Computed values

Se (R$\bar{3}$, no. 148) / rev-vdW-DF2 (remark: doubtful) / atomic volume: 26.8 A^3/atom [experimental value: volume 27.51 Å³/atom (diffraction)]